Co5Pt6 in Immm, #71 / DFT-PBEsol / speed of sound (longitudinal, polycrystalline): 4.518 km s⁻¹ / polycrystalline shear wave velocity: 2.297 km s⁻¹ / Debye temperature from elastic constants: 321.0 K
AlCrHfRu in F-43m, #216, collinear uudd ordering / DFT-HSE06 / maximum local spin moment: 3.046 μB / ΔE relative to the FM-initialised state: 257.7 meV per Cr atom
LaAlSe3 in R-3c / PBEsol+D3 / orientationally averaged effective hole mass (harmonic average): 0.306 m0
CrH6LiTl2 in P-3m1, #164 / CAM-B3LYP / magnetization M: 0.3 Bohr magnetons per atom
Ga2In4SSe5 in P3m1, #156, uniaxial strain ε = +1.2% along [1-100] / rev-vdW-DF2 / volume per atom: 28 Å³ per atom
Ba2CdO6W in Fm-3m, #225, with the lattice vectors of Ba2MnWO6 / DFT-r2SCAN (remark: without LO-TO splitting) / ω_max(Γ): 906 cm^-1 [experiment: unstrained Ba2CdO6W (Fm-3m): highest zone-centre phonon 845 cm⁻¹ (powder, Raman)]
AgAs2Ga3Te2 in P-4m2, #115 / revTPSS (remark: doubtful: the gap is so narrow that the bands may be crossed or inverted) / computed direct band gap: 0.029 eV
AuCdMg2Zn4 in Pm, #6 / PET-MAD-S 1.6 (machine-learned potential) / formation energy: -0.1 eV per atom
rosiaite (lead metaantimonate) / DFT (LDA) / volume per atom: 15 Å³ per atom [experiment: volume 14.49 Å³/atom (diffraction)]
NV8 in P4_2/mnm, #136 / DFT-r2SCAN / computed band gap: 0.0 eV
Y3PS2 in C2/m, C2/m order / DFT (LDA) / N(E) within ~0.4 eV of EF: 0.371 states/eV per atom
Ag4Au5Cu in P2/m, #10 / DFT-PBEsol / volume per atom: 16 Å³ per atom
Al4Cu3Ir in P4/mmm, #123 / optB88-vdW / N(E) within ~0.2 eV of EF: 0.332 states/eV per atom
Ag6Al5Ti in Cmmm, #65, +1.5% isotropic strain within the (001) plane / DFT-PBEsol / N(E) within ~0.4 eV of EF: 0.443 states/eV per atom / total energy per atom referenced to zero strain: 0.314 meV atom⁻¹ / mean in-plane stress (negative in compression): 0.307 GPa
CdN2Zr in I4_1/amd, #141, uniaxial strain ε = +1.5% along [001] / DFT-PBEsol / total energy per atom referenced to zero strain: 0.800 meV atom⁻¹ / uniaxial stress (tension positive): 1.589 GPa
Cl3Cs3MoO3 in R3, #146 / HSEsol / computed direct band gap: 4.731 eV
ordered Ti0.8Zr0.2Se2 in P-3m1, #164, +1.5% shear deformation between [1-100] and [11-20] / r2SCAN+D3(BJ) / average nearest-neighbor distance: 2.571 Å / d_min(Ti–first shell): 2.551 Å / maximum first-shell Ti–neighbour separation r_max: 2.566 Å
IrLa4S2Se in P2/m, #10, uniaxial strain ε = +2.4% along [001] / DFT-r2SCAN / N(E) within ~0.2 eV of EF: 0.662 states/eV per atom / total energy per atom referenced to zero strain: 3.505 meV atom⁻¹ / uniaxial stress (tension positive): 1.831 GPa
Ba3Fe2O9Pb in P-3m1, #164 / SevenNet-l3i5 (machine-learned potential) (remark: not the ground state) / compression modulus: 116 GPa
BaHO2V in P4/mmm, #123, with the lattice vectors of SrVO2H / DFT-HSE06 / magnetization M: 0.0 Bohr magnetons per atom
In3Pu in P4/mmm, #123, +1.6% isotropic strain within the (001) plane / DFT-PBEsol (remark: not the ground state) / ε⊥ (normal to the (001) plane): -1.486 %
Cu4PbSiS4Se2 in Cm, -3.6% biaxial strain in the (001) plane, other dimensions held / r2SCAN+SOC / N(E) within ~0.4 eV of EF: 0.264 states/eV per atom
Ba2SnO4 (barium orthostannate) in Fddd, #70 / SG4 (remark: doubtful) / orientationally averaged effective hole mass (harmonic average): 1.838 m0
Ru3CoAl4 in Cmmm / DFT-r2SCAN / formation energy: -0.7 eV per atom
Ti4MoAl3 in P4/mmm / PET-OMat-S (machine-learned potential) / second-order elastic constant C44: 68.14 GPa / νH: 0.363
ordered BeS0.5Se0.5 in I-42d, #122, -1% isotropic strain within the (100) plane / GLLB-SC / computed band gap: 4.3 eV
Ga5Al3Te3Se5 in P3m1, +3.6% shear strain between [11-20] and [1-100] / r2SCAN+D3(BJ) / computed band gap: 0.5 eV
Al2Mg2S6Zn in C2/m, #12 / SCAN / computed direct band gap: 2.351 eV
SSe4TeZn6 in C222, #21 / DFT-r2SCAN / CBM effective mass: 0.13 m0
BiLuO3 in R3c, #161 / MACE-MPA-0 (machine-learned potential) / volume per atom: 15 Å³ per atom
AsGa3In3Sb5 in Pm, #6 / DFT-HSE06 / formation energy: -0.2 eV per atom
Hg5Se4Te4Zn3 in Cm, #8, P1 ordering, 50% unlike pairs / DFT-HSE06 (remark: doubtful: it includes the strain energy of another functional's geometry) / energy relative to the Cm ordering with 58% unlike pairs: 3.252 meV atom⁻¹